Calculated properties

We ran r²SCAN on ordered K₀.₅Rb₀.₅CuC₂ (P4/mmm, No. 123) ((2,2) superlattice) and found that its hole mass (harmonic mean over directions) is 1.009 m_e.

We ran WC on CeSnO₄ (P4/mmm, No. 123) ((1,1) superlattice) (remark: doubtful) and found that its hole mass (harmonic mean over directions) is 1.341 m_e.

We ran HSE on A-type Lu2O3 (P-3m1) and found that its hole mass (harmonic mean over directions) is 0.817 m_e.

We ran mBEEF on ordered SrMg₀.₅Zn₀.₅PF (P-4m2, No. 115) ((1,1) superlattice) and found that its hole mass (harmonic mean over directions) is 0.587 m_e and its median energy of the optical transitions is 5.163 eV.

We ran GGA-PBEsol on ordered Ba₀.₅Sr₀.₅MgO₄ (C2, No. 5) ((2,2) superlattice) and found that its hole mass (harmonic mean over directions) is 2.302 m_e.

When RuPSe (P2₁/c, No. 14) is calculated with mBJ, the hole mass (harmonic mean over directions) is 0.625 m_e.

We ran rev-vdW-DF2 on PNBrCl (Cm, No. 8) ((1,1) superlattice) and found that its hole mass (harmonic mean over directions) is 2.000 m_e.

We ran SCAN on ordered Cs₀.₅K₀.₅NbN₂ (F-43m, No. 216) (remark: doubtful) and found that its hole mass (harmonic mean over directions) is 0.514 m_e.

When ordered Cs₀.₅Rb₀.₅Mg₀.₅Cd₀.₅Sb (Pmm2, No. 25) ((1,1) superlattice) is calculated with HSEsol, the hole mass (harmonic mean over directions) is 0.379 m_e, the shear modulus (Hill average) is 12.78 GPa, the Young's modulus (Hill average) is 31.88 GPa, the highest zone-centre vibration of the computed cell is 235.3 cm⁻¹, the Poisson's ratio (Hill average) is 0.247 and the longitudinal speed of sound in a polycrystal is 2.807 km/s.

We ran r²SCAN on MgMnMo₂O₈ (P2, No. 3) ((1,1) superlattice) (remark: doubtful) and found that its hole mass (harmonic mean over directions) is 1.370 m_e.

When MgZnSbN3 (Cm) (1 + 1 superlattice) is calculated with HSE, the hole mass (harmonic mean over directions) is 0.555 m_e.

When Ag2ScAlO4 (P2/m) (3 + 3 superlattice) is calculated with r²SCAN, the hole mass (harmonic mean over directions) is 1.468 m_e.

We ran LAK on VSnO4 (P-421m) (2 + 2 superlattice) (remark: doubtful) and found that its hole mass (harmonic mean over directions) is 4.875 m_e.

When Ga4P2AsSb (I-4) is calculated with DFT-LDA, the hole mass (harmonic mean over directions) is 0.133 m_e.

When LiLa₂AuO₂Te₂ (P-4m2, No. 115) is calculated with r²SCAN, the hole mass (harmonic mean over directions) is 0.432 m_e.

We ran GLLB-SC on ordered Mg₀.₂₅Cd₀.₂₅Zn₀.₂₅Hg₀.₂₅Se (Pm, No. 6) ((2,2) superlattice) (remark: doubtful) and found that its hole mass (harmonic mean over directions) is 0.321 m_e.

When delafossite CuAlO₂ (R-3m, No. 166) is calculated with TPSS (remark: doubtful), the hole mass (harmonic mean over directions) is 2.499 m_e. As measured, CuAlO2 (R-3m) has a hole mass of 0.6 m_e (delafossite 3R, single crystal, in the basal plane, 300 K, ARPES).

We ran TASK on ordered Ba₀.₅Sr₀.₅MgPH (P3m1, No. 156) ((2,2) superlattice) and found that its hole mass (harmonic mean over directions) is 0.784 m_e.

We ran revTPSS on RbScS2 (R3m) (remark: doubtful) and found that its hole mass (harmonic mean over directions) is 0.561 m_e.

We ran TPSS on ordered LiLuPdSi₀.₅Ge₀.₅ (P3m1, No. 156) ((3,3) superlattice) and found that its hole mass (harmonic mean over directions) is 0.225 m_e.

We ran BEEF-vdW on Sn₃Pb₃SeSTe₄ (Pm, No. 6) ((1,1) superlattice) (remark: doubtful) and found that its hole mass (harmonic mean over directions) is 0.159 m_e.

When CsKCAs2 (Cm) (3 + 3 superlattice) is calculated with DFT-LDA (remark: doubtful), the hole mass (harmonic mean over directions) is 1.091 m_e.

When ordered Rb₀.₅K₀.₅NbO₃ (Amm2, No. 38) ((1,1) superlattice) is calculated with HSE (remark: doubtful), the hole mass (harmonic mean over directions) is 1.556 m_e.

We ran r²SCAN on ordered Cd₀.₇₅Mg₀.₂₅S (R3m, No. 160) and found that its hole mass (harmonic mean over directions) is 0.460 m_e.